DFT results

Within DFT (PBEsol), Si2CGe (P3m1) (at 8 GPa) is found to have a calculated band gap of 0.00 eV.
Within DFT (PBE), ordered Ta0.25Nb0.75N (P-6m2, no. 187) is found to have a density of states within about 0.2 eV of the Fermi level of 0.088 states/eV per atom.
CsNC (Amm2, no. 38) was studied in PBEsol+D3(BJ), where its hole mass (harmonic mean over directions) equals 1.687 m_e.
CSiO4 (C2, no. 5) was studied in PBEsol0, where its calculated smallest direct gap equals 8.815 eV.
CsLuTi2O6 (Amm2, no. 38) (at p = 3 GPa) was studied in DFT (PBEsol), where its volume equals 12.1 Å³ per atom.
InBNSb (R3m, no. 160) was studied in SevenNet-l3i5 (machine-learned potential), where its volume equals 18.4 Å³ per atom.
Within DFT-LDA, Cd2SiO4 (I4/mmm) is found to have a formation energy of -1.80 eV per atom.
Ba3HfSn2O9 (P4/mmm, no. 123) (uniaxial strain ∥ [110]: -0.5%) was studied in HSE06@PBE, where its calculated band gap equals 3.28 eV.
Within GFN1-xTB (tight binding), a sheet of Ti3S4Se2 (remark: doubtful: the gap is so narrow that the bands may be crossed or inverted) is found to have a calculated band gap of 0.11 eV.
ScBi2FeO6 (R3, no. 146) (+1% (0001) biaxial strain, out-of-plane dimension fixed) was studied in DFT (PBEsol), where its magnetic moment equals 0.50 μB per atom.
Within DFT (PBE), ordered ReSe0.75Te1.25 (P3m1, no. 156) is found to have a density of states within about 0.4 eV of the Fermi level of 0.745 states/eV per atom, a spin polarisation near the Fermi level of 25.04 % and a largest spin moment on one atom of 0.724 μB.
CaMg (R-3m, no. 166) (R-3m configuration) was studied in PBE+D3(BJ), where its calculated band gap equals 0.00 eV.
Within DFT (PBE), Co2NiSi6 (I4/mmm, no. 139) (under uniaxial strain of +2% in the [110] direction, other dimensions fixed) is found to have a calculated band gap of 0.00 eV.
Within r2SCAN meta-GGA, Ge2CO6 (C222, no. 21) (at p = 7.5 GPa) is found to have an electron effective mass of 0.49 electron masses.
Within DFT (PBEsol), Zr5CN4 (C2/m, no. 12) is found to have a volume of 12.0 Å³ per atom.
gamma-nickel was studied in PET-OMat-S (machine-learned potential), where its bulk modulus equals 207 GPa. Experimentally, it has a bulk modulus of 177.3 GPa (soft).
IrFeCTe (Pmn21) was studied in DFT (PBEsol), where its density equals 10.92 g/cm³, its mean distance to the nearest neighbour equals 2.044 Å, its lattice constant a equals 3.116 Å, its lattice constant b equals 6.392 Å, its lattice constant c equals 5.917 Å and its mean distance from the Ir site to its 3 nearest neighbours equals 1.990 Å.
Within DFT (PBEsol), tetragonal BaFe2As2 (I4/mmm) is found to have a lattice constant a of 3.909 Å, a lattice constant c of 12.34 Å, a density of 7.028 g/cm³, a mean distance to the nearest neighbour of 2.502 Å, a shortest distance from As to its first shell of neighbours of 2.291 Å and a longest distance from As to its first shell of neighbours of 2.291 Å. In experiments on it, a = 3.961, c = 13.02 Å (293 K, diffraction).
Pd3HgCd3Sn (Pm) (+2% biaxial strain in the (100) plane, other dimensions held) was studied in SevenNet-l3i5 (machine-learned potential), where its energy relative to the unstrained cell equals 7.735 meV/atom and its mean in-plane stress, positive in tension equals 3.058 GPa.
Within DFT (PBEsol), defect chalcopyrite mercury gallium sulfide (under uniaxial strain of +2% in the [001] direction, other dimensions fixed) is found to have an electron effective mass of 0.18 electron masses.
A two-dimensional (2D) nanosheet of NbWS4 (+2% in-plane uniaxial strain perpendicular to the shortest lattice vector, other dimensions fixed) was studied in DFT-LDA, where its density of states within about 0.2 eV of the Fermi level equals 0.446 states/eV per atom.
SnGeSiS6 (Cc, no. 9) was studied in HSE06@PBE, where its calculated smallest direct gap equals 2.959 eV.
Within MACE-MPA-0+D3(BJ) (machine-learned potential), ordered Hf0.25Zr0.75O2 (Immm, no. 71) is found to have a volume of 13.0 Å³ per atom.
Within DFT-LDA, IrNiGe2 (Pmc21, no. 26) is found to have a formation energy of -0.37 eV per atom.